Q: What does hybrid DFT (HSE06) give for AlLiCs₂AsP (#2)?
A: The calculated band gap is 2.3 eV.

Task: estimate the DFT (r2SCAN) result for ZrSc₂S₄ (#139).
Answer: calculated band gap 0.0 eV

Experimentally, Cd0.2Zn0.8Se (alloy, zincblende, F-43m) has a band gap of 2.37 eV (film, 300 K, spectroscopic ellipsometry).
Q: What does hybrid DFT (HSE06) give for Zn₄CdSe₅ (#82)?
A: The calculated band gap is 2.2 eV.

Task: estimate the r2SCAN+U result for TiNi₄O₆ (#70).
Answer: calculated band gap 2.9 eV